According to r2SCAN meta-GGA, NaCaAsO4 [Pnma] has a κL along a at 300 K (BTE, r2SCAN) of 3.12 W/(m K), a lattice thermal conductivity along the b axis at 300 K (BTE, r2SCAN) of 4.17 W/(m K), a κL,c(300 K) from DFT (r2SCAN) + phonon BTE of 3.79 W/(m K), a MFP below which phonons contribute 50% of κ_lat at 300 K (r²SCAN, BTE) of 23.2 nm, a Tr(κL)/3 of the isotopically pure material at 300 K (BTE, r2SCAN functional) of 3.71 W/(m K) and a four-phonon contribution to the total scattering rate of heat-carrying phonons at 300 K (BTE, r2SCAN) of 7.4 %.
At the r2SCAN+rVV10 level, tetragonal HfO2 shows a magnetic moment per atom of 0.0 μB per atom.
At the r2SCAN+rVV10 level, MgScAlO4 [R3m] shows a highest Γ-point phonon frequency without LO–TO splitting of 740 cm^-1, a position of the strongest Raman peak between 700 and 1400 cm⁻¹ of 740 cm^-1, a Raman scattering efficiency of the strongest peak in the 700–1400 cm⁻¹ range of 6.1 10⁻⁹ per cm and steradian, an integrated intensity of the strongest Raman peak between 700 and 1400 cm⁻¹ relative to the whole spectrum of 9 % and a total Raman dS/dΩ (non-LO modes, 700–1400 cm⁻¹) of 6.1 10⁻⁹ per cm and steradian. When MgScAlO4 (alloy, R-3m) is measured, the highest zone-centre phonon is 840 cm⁻¹ (polarised Raman scattering).
At the r2SCAN meta-GGA level, Sr5Nb5O17 [Pnnm] shows a spin polarization of the current (negative for minority spin) of 0.00 %, a lowest intraband plasma frequency over all polarization directions of 0.14 eV, a highest Drude plasma frequency along any direction of 2.42 eV, a resistivity–MFP product of 86.7 10⁻¹⁶ Ω m², a (ρλ)_min (best transport axis) of 31.9 10⁻¹⁶ Ω m² and a √⟨v_F²⟩ of 2.70 10⁵ m/s.
At the r2SCAN+rVV10 level, CaFe2O4-type SrY2O4 shows an E_form of -3.7 eV/atom.
At the r2SCAN+rVV10 level, Zn2Si2SbAs3 [No. 5] shows an E_form of -0.2 eV/atom.
At the r2SCAN+rVV10 level, Pb4Se3S [P4/mmm] shows an E_form of -0.7 eV/atom.
At the r2SCAN+D4 level, Tm4S3 [R-3m] (remark: 4f moments left out) shows a magnetic moment per atom of 0.0 μB per atom.
According to r2SCAN meta-GGA, the (111) surface plane of CaSc2Te4 [No. 10] has a γ_surf of 0.3 J/m^2.
According to r2SCAN+rVV10, the (11-1) surface plane of X2-Sc2SiO5 [No. 15] has a γ_surf of 1.4 J/m^2.
According to r2SCAN+rVV10, RuSn2 [No. 140] has a shear modulus G of 72 GPa and a modulus of elasticity in tension of 185 GPa.
At the a calculation of effective masses (r2SCAN on HSE06's structure, without spin-orbit coupling) level, Zn8Se7S [No. 216] shows a conduction-band density of states effective mass of 0.14 m_0, a valence-band DOS effective mass of 2.03 m_0, an average effective mass of holes of 0.68 m_0, a minimum energy separation to the next conduction band for states near the CBM of 1.09 eV, an electron effective mass in the lightest direction of 0.14 m_0 and a m*e along the heaviest axis of 0.14 m_0.
According to HSE06 hybrid DFT, Mg2InSbO6 [No. 146] has a mean atomic volume of 11 Å^3/atom.
According to r2SCAN meta-GGA, BaZnB2O5 [No. 5] has a mean atomic volume of 13 Å^3/atom.
At the r2SCAN meta-GGA level, α-Sm [R-3m] shows a bulk modulus of 33 GPa. When it is measured, the bulk modulus is 38 GPa (293 K, adiabatic).
According to r2SCAN meta-GGA, BaGdZn2Ge2 [P63/mmc] has a magnetic moment per atom of 0.0 μB per atom.